First-principles data

HSE06 run on GeSi3C3Sn (space group Cm) finished: computed band gap = 0.60 eV
LDA run on ordered Hg0.5Cd0.5C2N2S2 (space group I-4) finished: volume = 17.9 Å3/atom
LDA run on TlAsS2 (space group R3m) finished: ΔE_f = -0.32 eV per atom
PET-OMAD-S (machine-learned potential) run on Ge2Si3C3 (space group P3m1) finished: volume = 12.8 Å3/atom
HSE06 run on CuAu2Zn (space group P4mm) finished: computed band gap = 0.00 eV
r²SCAN run on Mg2AgGaSe4 (space group I-42m) finished: volume = 25.6 Å3/atom
r²SCAN run on BeCd3S2Se2 (space group R3m), +0.5% biaxial strain in the (10-10) plane (remark: doubtful) finished: low-frequency dielectric constant = 9.8
LDA run on Ba2PtH4 (space group I4/mmm) finished: effective mass of electrons = 0.50 m0
HSEsol run on InGa3NAs3 (space group Pm), +1% biaxial strain in the (010) plane finished: electronic DOS in a window of about ±0.2 eV centered on the Fermi energy = 0.019 states/eV per atom, energy relative to the unstrained structure = 2.472 meV per atom, direction-averaged in-plane stress σ_ip (positive for tension) = 1.937 GPa
r2SCANh run on ordered AuInS1.5Se0.5 (space group C2) finished: computed band gap = 2.33 eV
HSE06 run on Ba2In2O5 (space group C2/m) finished: computed minimum vertical band gap = 3.280 eV [measured: Ba2In2O5 (Ima2): optical gap = 2.94 eV (at an unstated temperature, by diffuse reflectance spectroscopy, on a polycrystal)]
HSE06+BSE run on Rb2MgGeO4 (space group I-4) finished: electron–hole binding energy of the lowest direct excitonic state = 0.722 eV, refractive index n at 589 nm with electron-hole interaction = 1.774
AM05 run on Ba3MgAg2 (space group P4/mmm) finished: electronic DOS in a window of about ±0.4 eV centered on the Fermi energy = 0.924 states/eV per atom
GGA-PBEsol run on BaCu2HfS4 (space group I222) finished: lowest ω_opt(Γ) (< 0 if imaginary) = -29.38 cm⁻¹, average high-frequency dielectric constant = 7.237, isotropically averaged refractive index n(λ → ∞) = 2.690
HSE06 run on RuCd2 (space group P4/mmm) (remark: doubtful) finished: spin polarization P close to the Fermi level = -17.51 %
HSE06 run on B1 InP finished: electronic DOS in a window of about ±0.4 eV centered on the Fermi energy = 0.355 states/eV per atom
SevenNet-0 (machine-learned potential) run on BaPbSn2F8 (space group Imm2) finished: B_0 = 37 GPa
r²SCAN run on Ta3W5 (space group Im-3m) finished: volume = 16.5 Å3/atom
GGA-PBEsol run on SrLa2S2F4 (space group I4/mmm), -1% biaxial strain in the (001) plane finished: volume = 17.4 Å3/atom
r²SCAN run on HgAlSCl (space group P3m1) finished: effective mass of electrons = 0.37 m0
rVV10 run on SnIn2S2Te2 (space group R3m) finished: volume = 28.1 Å3/atom
r2SCAN+D4+SOC run on ordered In0.25Al0.75P0.5Sb0.5 (space group R3m), +1.5% biaxial strain in the (0001) plane finished: energy relative to the unstrained structure = 5.027 meV per atom, direction-averaged in-plane stress σ_ip (positive for tension) = 2.033 GPa
PET-OMat-S (machine-learned potential) run on GaB2N2P (space group I-4m2), +2.4% biaxial strain in the (001) plane, other dimensions held finished: lowest ω_opt(Γ) (< 0 if imaginary) = 191.3 cm⁻¹
r²SCAN run on MgCd5HfO8 (space group Immm) finished: mean interatomic distance between cadmium and its 6 nearest neighbouring atoms = 2.346 Å
r²SCAN run on LiCuInAlTe4 (space group I-4), +3% uniaxial strain along [110], other dimensions held finished: average nearest-neighbour interatomic distance = 2.674 Å, d_min(Cu–first shell) = 2.618 Å, distance from copper to the furthest atom in its first coordination sphere = 2.655 Å
rSCAN run on W2CrSi2C5 (space group P3m1), on the lattice of W2HfSi2C5 finished: electronic DOS in a window of about ±0.2 eV centered on the Fermi energy = 0.356 states/eV per atom, spin polarization P close to the Fermi level = -23.51 %, maximum site-projected spin moment = 2.296 μ_B
revTPSS run on W2GaC (space group P6_3/mmc), at 4.5 GPa finished: volume = 12.7 Å3/atom
PET-OMat-S (machine-learned potential) run on LuScB2O6 (space group R-3), +1% uniaxial strain along [0001], other dimensions held (remark: without LO-TO splitting) finished: maximum zone-center phonon frequency (no LO-TO splitting) = 1194 cm⁻¹
r²SCAN run on Sn2TiSe4S2 (space group C2/m) (remark: doubtful: it includes the strain energy of another functional's geometry) finished: ΔE_f = -0.71 eV per atom
PET-MAD-S 1.6+D3(BJ) (machine-learned potential) run on GeAsSe (space group Pnna), +3% biaxial strain in the (001) plane (remark: without LO-TO splitting) finished: maximum zone-center phonon frequency (no LO-TO splitting) = 302 cm⁻¹
LDA run on TiCr2 (space group Fd-3m), +1% uniaxial strain along [111], other dimensions held finished: electronic DOS in a window of about ±0.2 eV centered on the Fermi energy = 0.551 states/eV per atom, energy relative to the unstrained structure = 0.739 meV per atom, σ (uniaxial, tension positive) = 3.271 GPa
GGA-PBEsol run on VRh2Ir (space group Ama2) (remark: without LO-TO splitting) finished: maximum zone-center phonon frequency (no LO-TO splitting) = 262 cm⁻¹